Simulation summary

cubic Al1 O3 Sc1 (Pm-3m, #221) by HSE06 → theoretical Eg (direct) 3.830 eV
hexagonal Al1 In1 N2 (P-6m2, #187), at 16 gigapascals by GW (G0W0@PBE) → theoretical Eg (direct) 2.831 eV [measured: Al0.5In0.5N (alloy, wurtzite, P63mc): optical gap = 2.56 eV (film, sputtered on sapphire, degenerate n-type 10^20-10^21 cm-3, Burstein-Moss shifted)]
PbSnSe2 (R-3m), on the lattice of PbSnS2 by HSE06 (remark: doubtful: the gap is so narrow that the bands may be crossed or inverted) → theoretical Eg (direct) 0.124 eV
cubic SrTiO3 (Pm-3m, #221), -1.2% uniaxial deformation along [111] by WC → theoretical Eg (direct) 2.130 eV [measured: unstrained SrTiO3 (perovskite, Pm-3m): smallest direct gap = 3.75 eV (ellipsometry)]
tetragonal La1 Na1 O6 Sn2 (P4/mmm, #123) by HSE06@PBE → theoretical Eg (direct) 3.482 eV
S2 Zr1, 2D form, biaxial strain ε∥ = +3% by HSE06@PBE → theoretical Eg (direct) 2.244 eV
monoclinic B1 N2 Na3 (P2_1/c, #14), (100) plane strained biaxially by -0.8% by HSE06@PBE → theoretical Eg (direct) 3.065 eV
As1 Se3 Sn1, 2D form, +1.2% in-plane uniaxial strain perpendicular to the shortest lattice vector by HSE03 → theoretical Eg (direct) 1.141 eV
rhombohedral C2 Si1 Ti1 (R3m, #160), -2% uniaxial deformation along [0001] by LDA → theoretical Eg (direct) 1.373 eV
ScGa3O6 (P-3m1), on the lattice of ScIn3O6 by HSEsol → theoretical Eg (direct) 1.948 eV
orthorhombic Ge3 Hf3 N8 (Imm2, #44) by mBJ → theoretical Eg (direct) 2.026 eV
NaBr (Fm-3m), on the lattice of NaCl by PBE → theoretical Eg (direct) 4.846 eV [measured: unstrained NaBr (NaCl structure, Fm-3m): band gap = 7.5 eV (approximate value)]
stishovite (SiO2) (P4_2/mnm, #136), at 3 gigapascals by revPBE → theoretical Eg (direct) 5.260 eV [measured: SiO2 (P42/mnm) at ambient pressure: optical gap = 8.75 eV (single crystal, 290 K, optical absorption threshold)]
orthorhombic O4 Ti1 Zr1 (Cmmm, #65), fixed HfZrO4 cell by HSE06 → theoretical Eg (direct) 3.543 eV [measured: unstrained O4 Ti1 Zr1 (alloy, Pbcn): band gap = 3.65 eV (diffuse reflectance at room temperature)]
ZrGeSiO6 (P2) by HSE06@PBE → theoretical Eg (direct) 6.490 eV
hexagonal Mo1 S4 W1 (P-6m2, #187) by PBE0 → theoretical Eg (direct) 2.672 eV [measured: Mo1 S4 W1 (alloy, P63/mmc): smallest direct gap = 1.85 eV (photoluminescence)]
GeHf2O6 (C2) by HSE06 → theoretical Eg (direct) 6.052 eV
trigonal Ge1 Si1 (P3m1, #156) by revPBE → theoretical Eg (direct) 0.559 eV
monoclinic Cl6 Mg2 Zn1 (C2/m, #12), (001) plane strained biaxially by +2% by LDA (VWN) → theoretical Eg (direct) 4.206 eV
trigonal S (P3_221, #154) by GW (G0W0@PBEsol) → theoretical Eg (direct) 4.565 eV
orthorhombic As1 B3 Ga1 N3 (Pmm2, #25), at 2 gigapascals by HSE06@PBE → theoretical Eg (direct) 1.752 eV
trigonal Be1 S2 Zn1 (P3m1, #156), +3% (0001) biaxial strain, out-of-plane dimension fixed by HSE06@PBE → theoretical Eg (direct) 4.093 eV
PbF2 (Fm-3m), -3% biaxial strain in the (111) plane by GW (G0W0@PBE) → theoretical Eg (direct) 6.544 eV [measured: unstrained PbF2 (cubic, Fm-3m): band gap = 5.0 eV]
BiScO3 (R3c), at 5 GPa by AM05 → theoretical Eg (direct) 3.145 eV